First-principles data

According to DFT-PBEsol, AuCuRb$_2$Se$_2$ in C2/m, monoclinic (uniaxial strain ∥ [001]: +2%, transverse dimensions constant) has a static dielectric constant of 9.

In experiments on Si (P63/mmc), the highest zone-centre phonon is 516 cm⁻¹ (4-layer polytype, powder, Raman at room temperature). According to DFT-PBEsol, hexagonal diamond Si (remark: without LO-TO splitting) has a maximum zone-center phonon frequency (no LO-TO splitting) of 504 cm⁻¹.

According to DFT-r2SCAN, tetragonal C$_2$Y in I4/mmm, tetragonal (+2% uniaxial deformation along [110]) has a D(E) averaged from about 0.2 eV below to about 0.2 eV above E$_F$ of 0.247 states/eV per atom, a Fermi velocity averaged over the Fermi surface of 9.478 10⁵ m/s, a total energy per atom referenced to zero strain of 3.392 meV per atom and an applied uniaxial stress (σ > 0 for tension) of 3.763 GPa.

At the vdW-DF2 level, Al$_2$EuNiZn in Fmm2, orthorhombic shows an atomic volume of 20 Å³ per atom.

At the DFT-PBEsol level, half-Heusler AsCdNa shows a heat of formation of -0.3 eV atom⁻¹.

At the WC level, BrClCuLi$_4$N in Imm2, orthorhombic (+1% biaxial strain parallel to (010), zero out-of-plane strain) shows a calculated bandgap energy of 1.1 eV.

As measured, Cu2O (Pn-3m) has a band gap of 2.1 eV (direct). According to DFT (LDA), cuprite (Cu$_2$O) has a calculated bandgap energy of 0.7 eV.

At the DFT-PBEsol level, Al$_2$SrTe$_4$ in I422, tetragonal shows a heat of formation of -0.8 eV atom⁻¹.

At the Tersoff (force field) level, ordered Ge$_{0.875}$Si$_{0.125}$ in Cm, monoclinic (under +4.5% shear between [100] and [010]) (remark: without LO-TO splitting) shows a maximum zone-center phonon frequency (no LO-TO splitting) of 425 cm⁻¹.

At the HISS level, Ga$_2$O$_4$Sr in Fd$\bar{3}$m, cubic shows a calculated minimum direct band gap of 4.965 eV.

Experiment gives unstrained Ge3N4 (γ, spinel, Fd-3m) a density of 6.57 g/cm³. According to DFT-HSE06, gamma-Ge3N4 in Fd-3m (+1% uniaxial strain along [001]) has a ρ$_{calc}$ of 6.595 g cm⁻³, a mean NN distance of 1.917 Å, a minimum distance from Ge to its nearest neighbors of 1.891 Å, a maximum first-shell Ge–neighbour separation r$_{max}$ of 1.998 Å and a mean lateral strain ε$_{lat}$ of -0.293 %.

According to DFT-r2SCAN, AlCs$_2$H$_6$Li in P$\bar{3}$m1, trigonal has a static dielectric constant of 7.

At the DFT-r2SCAN level, Mo$_5$V$_3$ in P4/mmm, tetragonal (P = 8 GPa) shows an atomic volume of 14 Å³ per atom.

At the AM05 level, TiW$_2$ in P$\bar{3}$m1, trigonal shows an atomic volume of 15 Å³ per atom.

At the PET-OMAD-S (machine-learned potential) level, CuHfSe$_3$Tl in Cmcm, orthorhombic shows an atomic volume of 23 Å³ per atom.

At the DFT-PBEsol level, In$_2$LaPd in Cmcm, orthorhombic shows a D(E) averaged from about 0.4 eV below to about 0.4 eV above E$_F$ of 0.575 states/eV per atom and a maximum phonon frequency at Γ (simulation cell) of 157.2 cm⁻¹.